an estimate of Ce³⁺'s light (PBEsol ΔSCF and a learned potential's force constants) gives YS₂ [C2/m, #12] an estimated Stokes shift of Ce³⁺ of 0.26 eV and an estimated width of each of Ce³⁺'s two emission bands at 300 K of 203 meV.
DFT-r2SCAN gives ZrNiAl-type LaPdSn a density of 8.38 g/cm³, an energy above competing phases of -45 meV/atom, a cohesive energy of 4.75 eV/atom and a states at Fermi level of 0.24 per eV per atom.
DFT-r2SCAN gives SrNi₃Ge₂ [P6₃/mmc, #194] a formation energy of -0.5 eV per atom.
DFT-r2SCAN predicts that SrAlSiN₃ [Pmn2₁, #31] has an electronic permittivity by r2SCAN of 4.61.
DFT-r2SCAN predicts that Co₅Si₃ [P6₃/mcm, #193] has a largest atomic moment of 1.06 μB, a magnetisation of 0.63 T, a size of the spin polarisation at Fermi level of 53 % and a lead of parallel spins over the best other order of 31 meV per magnetic atom.
DFT-HSE06 predicts that ordered Mg₀.₇₅Hg₀.₂₅Te [I4̄2m, #121] has a theoretical least direct gap of 2.30 eV and a theoretical band gap with spin-orbit coupling of 2.01 eV.
DFT-r2SCAN gives 2H-BaNiO₃ a shear modulus of 29 GPa and a Young's modulus of 80 GPa.
the study of adsorption in BEEF-vdW (on RPBE's structures) gives the (211) surface plane of Ti₃Ge₂ [P4/mbm, #127] a spread of the adsorption energy of H over BEEF-vdW's ensemble of 0.07 eV.
r2SCAN+rVV10 gives FeGa₃₁Sb₂₄As₈ [Cm, #8] a net magnetic moment of 0.0 μB per atom.
DFT-r2SCAN predicts that SrNi₄Sn₂ [I4/mcm, #140] has a formation energy of -0.3 eV per atom.
DFT-PBEsol predicts that the (110) surface of Heusler MgNi2In [Fm-3m] (no spin) has a surface energy of 1.3 J/m².
DFT-r2SCAN gives Sr2La2O5 [Cmce] a net magnetic moment of 0.0 μB per atom.
r2SCANh gives Ba7RhTa16O48 [C2/m] a largest atomic moment of 0.83 μB and a magnetisation of 0.01 T.
DFT-r2SCAN gives chalcopyrite CuGaTe₂ [I4̄2d, #122] (temperature: 300, doping: 20) a complexity factor with 10²⁰ electrons per cm³ at 300 K of 4.0, a ratio of the best axis's peak power factor with electrons at 300 K to the worst axis's at that doping of 1.3, a complexity factor with 10²⁰ holes per cm³ at 300 K of 1.7 and a ratio of the best axis's peak power factor with holes at 300 K to the worst axis's at that doping of 1.0.
DFT-r2SCAN predicts that the (310) surface plane of Ni₂FeO₄ [Fd3̄m, #227] has an adsorption energy of whole H2 in r2SCAN of -0.33 eV.
DFT-PBEsol predicts that the (202̄1) surface plane of Y₃In [P6₃/mmc, #194] has a surface energy of 1.1 J/m².